Calculated properties

crystal	space group	functional	volume [Å³/atom]	expt.
LaScO3	R32	GGA-PBEsol	14.1	LaScO3 (Pnma): volume = 13.31 Å³/atom (diffraction)